Simulation summary

Within PBE+D3, BiInO3 (Pnma) ((001)-plane biaxial strain: +3%, cell clamped out of plane) is found to have a calculated bandgap energy of 2.04 eV.
Within vdW-DF2, Si2GeO6 (C222) is found to have a calculated smallest direct gap of 4.532 eV.
Within SevenNet-0 (machine-learned potential), Mn2PAs (Pmc2_1) ((001)-plane biaxial strain: +1.5%, cell clamped out of plane) is found to have an E_strained − E_unstrained of 4.494 meV/atom and an avg. in-plane stress (+ = tension) of 3.520 GPa.
W3MoO12 (Pmm2) (-0.8% biaxial strain in the (001) plane) was studied in PBEsol, where its E_strained − E_unstrained equals 2.456 meV/atom and its avg. in-plane stress (+ = tension) equals -3.441 GPa.
Within HSE06@PBE, LaB3O6 (C2/c) (under biaxial strain of +1.2% in the (001) plane) is found to have a calculated bandgap energy of 7.89 eV.
GaAsP2Te6 (R3) was studied in rVV10, where its frequency of the lowest Γ-point optical mode (negative values denote imaginary frequencies) equals 41.34 cm-1.
Within TPSS, Ga3NPAs (P3m1) is found to have an electronic density of states near the Fermi level (within about 0.2 eV) of 0.079 states/eV per atom.
rocksalt CsCl (Fm-3m) was studied in PBEsol (remark: doubtful), where its hole effective mass (harmonic mean over directions) equals 1.792 m_e.
Within PET-OMAD-S (machine-learned potential), Si7C4Ge3 (R3m) (pressure: 3 GPa) is found to have an atomic volume of 13.5 Å³ per atom.
Within LAK, HfSnO4 (P-4m2) is found to have a calculated bandgap energy of 2.66 eV.
HfSiO4 (Pmn21) was studied in PBEsol, where its formation energy from the elements equals -3.07 eV atom⁻¹. As measured, HfSiO4 (I41/amd) has a formation enthalpy of -3.542 eV/atom (powder, 298 K, drop solution calorimetry).
ScB2N3 (R-3c) (same cell size and shape as AlB2N3) was studied in vdW-DF2, where its calculated bandgap energy equals 1.44 eV.
Within MACE-MPA-0 (machine-learned potential), ScBi2GaO6 (R-3) (-3% biaxial strain in the (0001) plane) is found to have an E_strained − E_unstrained of 21.93 meV/atom and an avg. in-plane stress (+ = tension) of -9.094 GPa.
LuZnSn (Ima2) was studied in r2SCAN (remark: doubtful: it includes the strain energy of another functional's geometry), where its formation energy from the elements equals -0.41 eV atom⁻¹.
Within PBEsol, alpha-quartz SiO2 (P3_221) (+2% [11-20] uniaxial strain, lateral dimensions fixed) is found to have a calculated bandgap energy of 5.64 eV. In experiments on unstrained SiO2 (quartz, P3121), the band gap is 9.0 eV (approximate).
ZrTiO4 (Pmmm) ([001] axis strained uniaxially by -1%) was studied in PBE, where its atomic volume equals 11.9 Å³ per atom.